Simulation summary

With r2SCAN, we obtain for a (010) slab of PdBa2PH (space group P2_1/m, No. 11) (t_film = 8.8 Å) a theoretical energy gap of 1.20 eV.

Calculations on W5Ta (space group C2/m, No. 12) with r2SCAN yield a theoretical energy gap of 0.00 eV.

Calculations on the (100) surface of Ba2TbNbO6 (space group I4/m) (5.9 Å film) with r2SCAN yield a theoretical energy gap of 1.15 eV.

Calculations on ZnCd3Te4 (space group Cm, No. 8) with evGW0@r²SCAN yield a theoretical energy gap of 1.92 eV.

With PBEsol, we obtain for NbTaZrN (space group P4/nmm, No. 129) a theoretical energy gap of 0.00 eV.

With r²SCAN+rVV10, we obtain for a (001) slab of CrNb4N5 (space group I4/m, No. 87) (t_film = 6.5 Å) a theoretical energy gap of 0.00 eV.

With HSE06, we obtain for a (110) slab of Bi2AlIn (space group I-42d, No. 122) (t_film = 9.3 Å) a theoretical energy gap of 0.90 eV.

With LDA, we obtain for the (110) surface of α-PbO2-type SnO2 (space group Pbcn) (7.3 Å film) a theoretical energy gap of 1.26 eV. Experiment gives SnO2 (Pbcn) a band gap of 3.74 eV (film, optical transmission).